Computed values

We ran r2SCAN on Li2PtGa(110) surface [F-43m, No. 216] and found that its surface formation energy is 1.0 J m⁻².

When Ni2GaS3 [Cc] is calculated with r2SCAN, the elongation ratio of the Wulff shape is 1.02, the Wulff shape flatness is 1.09, the Wulff area fraction of the main facet family is 30 %, the weighted surface energy γ̄ (Wulff shape) is 0.57 J m⁻², the formation energy of a 5-nanometer particle is -0.483 eV atom⁻¹ and the degree of sphericity of the equilibrium crystal habit is 0.92.

We ran BEEF-vdW, on RPBE's structures on Rh2Bi3(0001) surface [P63/mmc, No. 194] and found that its E_ads(H) from BEEF-vdW is -0.03 eV, its E_ads of OOH (BEEF-vdW) is 3.56 eV and its BEEF-vdW adsorption energy difference E_ads(H) − E_ads(OOH) is -3.58 eV.

When ZrNbSb [I4/mmm, No. 139] is calculated with r2SCAN, the elastic shear modulus is 43 GPa and the E is 116 GPa.

We ran r2SCAN on Ba2Ir3O9 [I23, No. 197] and found that its elongation ratio of the Wulff shape is 1, its Wulff shape flatness is 1, its Wulff area fraction of the main facet family is 47 %, its weighted surface energy γ̄ (Wulff shape) is 1.112 J m⁻², its formation energy of a 5-nanometer particle is -1.465 eV atom⁻¹ and its degree of sphericity of the equilibrium crystal habit is 0.97.

In experiments on BaSiN2 (Cmce), the band gap is 4.1 eV (powder, diffuse reflectance). We ran evGW0 from r2SCAN on BaSiN2 [Cmce] and found that its evGW0 direct band gap is 4.93 eV.

Experiment gives CsDyZnTe3 (Cmcm) a volume of 35.46 Å³/atom (153 K, diffraction). We ran r2SCAN on CsDyZnTe3 [Cmcm, No. 63] and found that its atomic volume is 37 Å³ per atom.

We ran r2SCAN+U on Li2WF6 [P42/mnm] and found that its enthalpy of formation is -3.0 eV atom⁻¹.